Simulation summary

[MACE-MPA-0 (machine-learned potential)] LiZn3B in P6/mmm, at 12 GPa: volume = 12.3 A^3/atom
[GGA-PBE] Ba2AgSb in Fm-3m, -1% biaxial strain in the (110) plane: lowest q = 0 optical phonon frequency ν_opt (minus sign if imaginary) = 53.80 cm⁻¹
[MACE-MPA-0 (machine-learned potential)] BaSnGe₃O₉ in P6̄c2, #188, under biaxial strain of +1.2% in the (101̄0) plane: E(ε) − E(0) = 2.296 meV per atom, average of the two in-plane principal stresses (tension taken as positive) = 1.923 GPa
[MS2] ScGaAl2N4 in Cm, at 10 GPa: directionally averaged hole effective mass (harmonic mean) = 2.101 m0
[r2SCAN meta-GGA] Sr₂RuSnO₆ in I4/m, #87 (remark: not the ground state; doubtful: it includes the strain energy of another functional's geometry): enthalpy of formation = -2.26 eV per atom
[GGA-PBEsol] ZrTi₃Si₄ in Pmmm, #47: enthalpy of formation = -0.60 eV per atom
[GGA-PBEsol] NaOH in Pbcm, #57, (010) biaxial strain, ε_∥ = +1.5%, ε_⊥ = 0 (remark: doubtful): directionally averaged hole effective mass (harmonic mean) = 1.358 m0
[GGA-PBEsol] L12 Ni₃Mn: average DOS within approximately ±0.2 eV of the Fermi level = 1.125 states/eV per atom, spin polarization near the Fermi level = 13.79 %, G_VRH = 109.2 GPa, polycrystalline Young's modulus (Hill) = 278.4 GPa, elastic stiffness c11 = 296.5 GPa, elastic stiffness c12 = 161.6 GPa
[SevenNet-l3i5 (machine-learned potential)] TaSbV2O10 in P4 (remark: doubtful): volume = 13.6 A^3/atom
[r2SCAN meta-GGA] TiNb₃O₈ in Immm, #71, (001) biaxial strain, ε_∥ = -3%, ε_⊥ = 0: average DOS within approximately ±0.4 eV of the Fermi level = 0.276 states/eV per atom, E(ε) − E(0) = 45.58 meV per atom, average of the two in-plane principal stresses (tension taken as positive) = -22.54 GPa
[SevenNet-l3i5+D3(BJ) (machine-learned potential)] HfSnS₄ in P2/m, #10, (100) biaxial strain, ε_∥ = +3%, ε_⊥ = 0: E(ε) − E(0) = 17.95 meV per atom, average of the two in-plane principal stresses (tension taken as positive) = 4.021 GPa
[GW (G0W0 from PBEsol)] YAlO₃ in R32, #155: calculated direct band gap = 6.302 eV
[r²SCAN+SOC] MoReS₄, atomically thin sheet, both in-plane lattice constants changed by -1.5%: workfunction = 4.54 eV
[TPSS] Ta2SSe3 in R3m (remark: doubtful: the average over energy may be far from the value at the Fermi level itself, and can even change the other way): average DOS within approximately ±0.4 eV of the Fermi level = 0.617 states/eV per atom
[DFT-LDA] WSO6 in P6/mmm: enthalpy of formation = -1.41 eV per atom
[PBEsol+D3] Au₂ZnSnTe₄ in I4̄2m, #121, [110], [001] shear strain component = +1.12%: D(E_F) = 0.212 states/eV per atom
[r²SCAN+rVV10] hexagonal graphite (C), under biaxial strain of -1% in the (0001) plane: volume = 8.5 A^3/atom [lab value: unstrained C (P63/mmc): volume = 8.82 Å³/atom (diffraction)]
[MACE-MPA-0 (machine-learned potential)] CdZn5S3Se3 in P3m1, +0.75% shear strain between [1-100] and [11-20]: E(ε) − E(0) = 0.119 meV per atom, shear stress = 0.221 GPa
[WC] LiAgB2Si2 in P-3m1, at 3 GPa: volume = 12.8 A^3/atom
[SevenNet-0 (machine-learned potential)] CoNiGeSi in P4mm: lowest q = 0 optical phonon frequency ν_opt (minus sign if imaginary) = 132.7 cm⁻¹
[r2SCAN meta-GGA] Cd2GaIn3O8 in R-3m (remark: doubtful): directionally averaged hole effective mass (harmonic mean) = 1.629 m0
[GGA-PBE] MoCoSi in P-62m, +0.75% uniaxial strain along [11-20]: volume = 12.7 A^3/atom
[MACE-MPA-0 (machine-learned potential)] InGa4AlP6 in P3m1: G_VRH = 39.68 GPa, polycrystalline Young's modulus (Hill) = 102.0 GPa, elastic stiffness c11 = 131.7 GPa, elastic stiffness c12 = 57.35 GPa, elastic stiffness c13 = 41.34 GPa, elastic stiffness c33 = 171.3 GPa
[MACE-MPA-0 (machine-learned potential)] MnNi₃Al₂ in I4/mmm, #139, ordering with I4/mmm symmetry, 67% of pairs unlike: enthalpy of formation = -0.49 eV per atom
[PBE+U] GdCr₄Si₂ in P4₂/mnm, #136: enthalpy of formation = -0.17 eV per atom
[PBE+U] Eu₂Mn₂RuGe₅ in Ibam, #72: lattice parameter a = 10.05 Å, unit cell dimension b = 12.56 Å, cell length c = 6.005 Å
[rSCAN] GaBP₂ in R3m, #160, under uniaxial strain of +0.5% in the [0001] direction: E(ε) − E(0) = 0.326 meV per atom, uniaxial stress (tension positive) = 1.343 GPa
[GGA-PBE] tetragonal HfO₂, P = 5 GPa (remark: doubtful): static k value = 68.1 [lab value: HfO2 (phase not stated) at ambient pressure: static permittivity = 25 (298 K)]
[GW (G0W0 from PBE)] Sc₂AlN₃ in P3̄m1, #164: calculated E_gap = 1.32 eV
[GGA-PBE] Ba3HfTi2O9 in Pmm2: calculated E_gap = 2.15 eV
[TPSS] LiLa2RuO6 in P21/c, -2.25% biaxial strain in the (010) plane, other dimensions held: net magnetic moment μ = 0.30 μB per atom
[LDA (VWN)] ZrS2 in Fm-3m (remark: doubtful): average DOS within approximately ±0.2 eV of the Fermi level = 0.223 states/eV per atom